First-principles data

Calculations on SrCaPt in Pnma with DFT (r2SCAN) yield a calculated density of 6.30 g/cm³, a formation energy ΔEcp relative to the most competing phases of -9 meV atom⁻¹, a cohesive energy Ec of 3.96 eV atom⁻¹ and an electronic density of states at the Fermi level N(EF) of 0.29 per eV per atom. Calculations on LaAcN3 in I213 with DFT (r2SCAN) yield a formation enthalpy of -1.0 eV atom⁻¹. Calculations on CoSiF6 in C2/m with r2SCAN+U yield a calculated density of 3.54 g/cm³ and a formation energy ΔEcp relative to the most competing phases of 11 meV atom⁻¹. With DFT (r2SCAN), we obtain for YbNiH5 in Immm a calculated density of 7.21 g/cm³, a cohesive energy Ec of 3.01 eV atom⁻¹ and an electronic density of states at the Fermi level N(EF) of 0.464 per eV per atom. Calculations on MgRh3H in Pm-3m with DFT (r2SCAN) yield a formation enthalpy of -0.2 eV atom⁻¹. Calculations on ilmenite-type LiAsO3 with r2SCAN+rVV10 yield a volume per atom of 9 Å^3/atom. Measurements on it find a volume of 9.48 Å³/atom (diffraction). With DFT (r2SCAN), we obtain for KNa3Pt2As4 in Amm2 a formation enthalpy of -0.6 eV atom⁻¹. With DFT (r2SCAN), we obtain for Sr2NiMnO6 in P-3m1 a formation enthalpy of -2.3 eV atom⁻¹. Calculations on TlBiO2 in I-4m2 with DFT (PBEsol) yield a formation enthalpy of -0.9 eV atom⁻¹. Calculations on Tl2Cu2SnSe4 in Fmm2 with r2SCAN+rVV10 yield a first-stage gravimetric selenium release capacity of 12.2 %. With DFT (r2SCAN), we obtain for beta-RuP4 a formation enthalpy of -0.5 eV atom⁻¹. Calculations on Ti5Al2B4 in Immm with DFT (r2SCAN) yield a calculated density of 4.27 g/cm³, a formation energy ΔEcp relative to the most competing phases of 23 meV atom⁻¹, a cohesive energy Ec of 5.80 eV atom⁻¹ and an electronic density of states at the Fermi level N(EF) of 0.45 per eV per atom. Calculations on MoRuSi in Pnma with DFT (r2SCAN) yield an elastic shear modulus of 85 GPa and a Young's modulus E of 230 GPa. With DFT (PBE), we obtain for ScSi in Pm-3m a volume per atom of 18 Å^3/atom. With r2SCAN+rVV10, we obtain for NaBeSb in P6_3/mmc a calculated density of 3.74 g/cm³, a formation energy ΔEcp relative to the most competing phases of 5 meV atom⁻¹ and a cohesive energy Ec of 2.89 eV atom⁻¹. Experiment gives it a density of 3.71 g/cm³ (Ni2In type, directly measured density). With DFT (r2SCAN), we obtain for ScZr3Co2 in Cmme a calculated density of 6.49 g/cm³, a formation energy ΔEcp relative to the most competing phases of 87 meV atom⁻¹, a cohesive energy Ec of 5.24 eV atom⁻¹ and an electronic density of states at the Fermi level N(EF) of 0.89 per eV per atom. With r2SCAN+U, we obtain for Fe2O3 in C2 a calculated density of 5.11 g/cm³ and a formation energy ΔEcp relative to the most competing phases of 49 meV atom⁻¹. In experiments on Fe2O3 (α (hematite), R-3c), the density is 5.26 g/cm³. With r2SCAN+rVV10, we obtain for LiSrAs in P6_3/mmc a calculated density of 4.00 g/cm³, a formation energy ΔEcp relative to the most competing phases of -68 meV atom⁻¹ and a cohesive energy Ec of 3.42 eV atom⁻¹. With HSEsol, we obtain for B1 CdS a calculated E_gap of 1.1 eV. As measured, CdS (wurtzite, zincblende) has a band gap of 2.42 eV (300 K, direct). With r2SCAN+rVV10, we obtain for HfSe2S3 in Cmcm a volume per atom of 23 Å^3/atom. Calculations on BaVO2N in Cmc2_1 with DFT (PBE) yield a formation enthalpy of -2.2 eV atom⁻¹. Calculations on Rb2Ni3As4 in Fmmm with r2SCAN+rVV10 yield a maximum atomic magnetic moment μ_max of 0.27 Bohr magnetons, a saturation magnetization of 0.00 T, an abs(P(EF)) of 4 % and a magnetic energy difference ΔE = E_other − EFM (lowest-energy other order) of 2 meV per magnetic atom. With DFT (r2SCAN), we obtain for La2W2C3 in C2/m a formation enthalpy of -0.2 eV atom⁻¹. With DFT (r2SCAN), we obtain for Lu2Ni2Sn in P4/mbm a volume per atom of 18 Å^3/atom.